First-principles data

LDA gives C22H14N2 in P2_1/c, No. 14 (at 2 GPa) an electron effective mass of 1.30 m₀.
HSE12 predicts that TiTaNiGe5 in P4/mmm has a calculated band-gap energy of 0.00 eV.
r²SCAN predicts that ordered InSbSe1.5Te1.5 in Imm2, No. 44 has a near-Fermi-level density of states (DOS, window half-width ≈ 0.2 eV) of 0.473 states/eV per atom.
HSE gives Fe6GaTl in P4/mmm, No. 123 (ε_biax = -0.75% in the (001) plane) a magnetic moment per atom of 2.08 μB per atom.
PET-OMat-S (machine-learned potential) predicts that Sc8Ru2LiZn in I4/mmm, No. 139 has an atomic volume of 20.5 Å³ per atom.
HSE06+D3(BJ) predicts that C6HBr2N3O6 in C2, No. 5 (at 1.5 GPa) has an atomic volume of 13.0 Å³ per atom. When C6HBr2N3O6 (C2) at ambient pressure is measured, the volume is 14.61 Å³/atom (296 K, diffraction).
r²SCAN gives Rh4BiP3S4 in P1 (P1 order with 42% unlike pairs) an atomic volume of 16.3 Å³ per atom.
GGA-PBEsol gives La2Lu2Ge2O in I4/mmm, No. 139 an atomic volume of 22.6 Å³ per atom.
mBJ predicts that BiInO3 in Pnma has a calculated direct gap Eg,dir of 3.797 eV.
HSE gives Cd3Zn3SSe5 in P3m1 a heat of formation of -0.78 eV/atom.
SevenNet-0 (machine-learned potential) gives Ca3Nb2O8 in R-3m, No. 166 a lowest zone-centre optic mode frequency (negative when imaginary) of -92.81 1/cm.
GGA-PBEsol gives Pt2AuCu2Pd3 in C2/m, No. 12 (under uniaxial strain of +1.2% in the [010] direction) an atomic volume of 14.3 Å³ per atom.
GGA-PBEsol gives ordered HfRhSb0.75As0.25 in P-43m, No. 215 (remark: without LO-TO splitting) a highest Γ-point phonon frequency of 215 1/cm.
r²SCAN predicts that Al2Nb2C3 in C2/m has a near-Fermi-level density of states (DOS, window half-width ≈ 0.2 eV) of 0.324 states/eV per atom.
r²SCAN gives HfZr6In in Amm2 a near-Fermi-level density of states (DOS, window half-width ≈ 0.4 eV) of 1.156 states/eV per atom.
r2SCAN+rVV10 predicts that C5H4N2O2 in P21/m has an atomic volume of 9.4 Å³ per atom. In the lab, C5H4N2O2 (P21/m) shows a volume of 10.17 Å³/atom (293 K, diffraction).
SG4 predicts that CdGeAs2 in Amm2, No. 38 (remark: doubtful: it includes the strain energy of another functional's geometry) has a heat of formation of 0.08 eV/atom. Experiment gives CdGeAs2 (I-42d) a formation enthalpy of -0.168 eV/atom.
HSE predicts that Li3SbS3 in R-3, No. 148 (ε_biax = -1% in the (0001) plane) has a calculated band-gap energy of 2.65 eV.
r²SCAN gives TaNb3P8 in P1 (+1.2% biaxial strain in the (001) plane) an elastic strain energy of 4.271 meV atom⁻¹ and an average in-plane normal stress (+ tensile, − compressive) of 3.650 GPa.
HSE gives Pt2AuAl in P4/mmm, No. 123 a calculated band-gap energy of 0.00 eV.
GGA-PBEsol gives HfNbCGe in P-3m1 (+2.4% biaxial strain in the (11-20) plane) an atomic volume of 15.2 Å³ per atom.
GGA-PBEsol gives WNi4Al in F-43m, No. 216 (lattice fixed to that of WMn4Al) a C44 of 112.5 GPa, a Poisson's ratio from the Hill-averaged bulk and shear moduli of 0.322, a polycrystalline P-wave velocity of 5.841 km s⁻¹, a vt (polycrystal) of 2.995 km s⁻¹ and a Debye characteristic temperature from elastic data of 438.2 K.
rVV10 predicts that IrMn in P4/mmm (+2.4% shear strain between [110] and [001]) has a near-Fermi-level density of states (DOS, window half-width ≈ 0.4 eV) of 1.045 states/eV per atom, an elastic strain energy of 4.873 meV atom⁻¹ and a shear stress component of 4.817 GPa.
HSE gives Au2CuPbTe4 in I-42m, No. 121 a calculated band-gap energy of 0.00 eV.